First-principles data

AsSCl [#2], with the lattice vectors of AsSBr by MN15 → calculated Eg^dir 4.281 eV
wurtzite CdS [#186], initial structure: wurtzite by r²SCAN0 → calculated Eg 3.2 eV; vs experiment: band gap = 2.42 eV (wurtzite, at Γ)
Na2ZnSiSe4 [#82], at 2 GPa by HSE06 hybrid DFT → calculated Eg^dir 3.355 eV, hole effective mass mh* harmonically averaged over directions 0.533 m_e
PtSbS [#198] by WC → volume per atom 20 Å³ per atom
ScSnO [#129] by HSE06 hybrid DFT → density of states within about 0.2 eV of the Fermi energy 0.199 states/eV per atom
LaNiO3 [R-3c], +3% biaxial strain in the (0001) plane by SevenNet-0 (machine-learned potential) → volume per atom 12 Å³ per atom; vs experiment: unstrained LaNiO3 (R-3c): volume = 11.25 Å³/atom (diffraction)
CsKH2I4 [#97] by TPSSh → calculated Eg^dir 4.663 eV
Nb3SeS [Cmcm] by r²SCAN+D3(BJ) → heat of formation -0.8 eV per atom
FeIr8 [#139] by DFT (PBEsol) → volume per atom 14 Å³ per atom
HNiTe2 [#31] by vdW-DF-cx → density of states within about 0.2 eV of the Fermi energy 0.339 states/eV per atom
V2AuAl [#139] by PBEsol+DMFT → largest screened d-shell local moment in the paramagnetic phase 0.338 μ_B, largest unscreened (instantaneous) d-shell local moment 1.954 μ_B, quasiparticle mass renormalization 1.410
NbRu4Co3 [Cmm2], at 1.5 GPa by DFT (PBEsol) → calculated Eg 0.0 eV
LiBa4Bi3O12 [#229] by DFT (PBEsol) → threshold energy for strong absorption (10 per micrometer) 2.313 eV, optical reflectance for 589 nm light 19.22 %, refractive index at 589 nm 2.496, k (589 nm) 0.372, refractive index at 193 nm 2.310, k (193 nm) 1.097
kotulskite (PdTe) [P63/mmc] by HSE06 hybrid DFT → volume per atom 21 Å³ per atom; vs experiment: volume = 21.17 Å³/atom (diffraction)
CoCu3Al3 [#160] by PET-OMat-S (machine-learned potential) → bulk modulus B0 120 GPa
Sc2BiSe [#59] by HSE06 hybrid DFT → density of states within about 0.2 eV of the Fermi energy 0.344 states/eV per atom, Voigt–Reuss–Hill shear modulus 43.91 GPa, Young's modulus (Voigt–Reuss–Hill average) 110.3 GPa, Poisson's ratio (Voigt–Reuss–Hill average) 0.256, speed of sound (longitudinal, polycrystalline) 4.473 km s⁻¹, S-wave velocity of the polycrystalline material 2.561 km s⁻¹